compound & symmetry & case & functional & atomic volume [Å^3/atom] & observed \\
\hline
In$_{2}$CaAs$_{2}$ & P6$_{3}$/mmc, No. 194 & - & r²SCAN+rVV10 & 26.4 & - \\
LaCuPb & P63mc & - & r2SCAN & 25.4 & - \\
GaNaCs$_{2}$P$_{2}$ & Ibam, No. 72 & - & rev-vdW-DF2 & 28.9 & - \\
CaBaSb & I4/mmm, No. 139 & - & r²SCAN+rVV10 & 37.2 & - \\
ordered Mg$_{0.5}$Cd$_{0.5}$Pd & P4/mmm, No. 123 & spin polarization neglected & r2SCAN & 16.3 & - \\
Cs2ZnPdF6 & I4/mmm & - & r²SCAN+rVV10 & 16.8 & - \\
Pb$_{5}$Au$_{2}$Tb & P4/nmm, No. 129 & - & r2SCAN & 27.4 & - \\
Zr$_{2}$EuPbO$_{6}$ & Imm2, No. 44 & - & r2SCAN & 14.0 & - \\
Rb$_{7}$Br$_{9}$ & Pccm, No. 49 & - & r²SCAN+rVV10 & 40.1 & - \\
OsTa$_{3}$ & Fm$\bar{3}$m, No. 225 & - & PBE & 16.9 & - \\
IrU$_{2}$Ge$_{2}$ & C2/m, No. 12 & - & r2SCAN & 21.1 & - \\
Tl2O3 & Pmma & - & r2SCAN & 15.0 & Tl2O3 (Ia-3): volume = 14.62 Å³/atom (diffraction) \\
RuNaCl$_{6}$ & R$\bar{3}$m, No. 166 & - & r²SCAN+rVV10 & 27.5 & - \\
HfGa & Cmcm & - & r2SCAN & 18.5 & HfGa (Pbcm): volume = 18.35 Å³/atom (diffraction) \\
BaCd(SO4)2 & P-3c1 & - & HSE06 & 15.0 & - \\
MgSO$_{4}$·H$_{2}$O & C2/c, No. 15 & - & r²SCAN+rVV10 & 9.7 & volume = 9.88 Å³/atom (diffraction) \\
BaZnAl & Pnma & - & LDA & 23.7 & - \\
FeKTe$_{2}$ & C2/c, No. 15 & - & r2SCAN & 34.2 & - \\
α-sodium molybdate & - & - & r2SCAN & 13.3 & volume = 13.50 Å³/atom (298 K, diffraction) \\
GaAuTe$_{2}$ & Ibam, No. 72 & - & r²SCAN+rVV10 & 28.6 & - \\
Ti$_{7}$C$_{2}$O$_{3}$N$_{2}$ & R$\bar{3}$m, No. 166 & - & r2SCAN & 9.8 & - \\
PdFeCu$_{3}$O$_{8}$ & R3m, No. 160 & - & r2SCAN & 10.9 & - \\
Au$_{5}$K$_{2}$Cs & P6$_{3}$/mmc, No. 194 & - & r2SCAN & 26.3 & - \\
TiCaSr$_{3}$O$_{6}$ & R$\bar{3}$c, No. 167 & - & r2SCAN & 14.3 & - \\
ordered Mg$_{0.3}$Zn$_{0.7}$Te & P$\bar{4}$m2, No. 115 & - & r2SCAN & 30.1 & - \\
Rb4Fe3F13 & P2/m & - & r²SCAN+U & 16.4 & - \\
SbTe$_{2}$ & C2/m, No. 12 & - & r²SCAN+rVV10 & 33.3 & - \\
MnCuBr$_{4}$ & P$\bar{4}$2c, No. 112 & - & r²SCAN+rVV10 & 28.6 & - \\
Zr$_{5}$Ca$_{2}$O$_{12}$ & P1, No. 1 & - & PBE & 12.9 & - \\
Ba2MgBe3P4 & C222 & - & r²SCAN+rVV10 & 19.4 & - \\
CoCaLiF$_{6}$ & P$\bar{3}$1c, No. 163 & - & r2SCAN & 11.7 & - \\
Mn$_{4}$ThCa$_{2}$Si$_{4}$ & I4/mmm, No. 139 & - & r2SCAN & 19.2 & - \\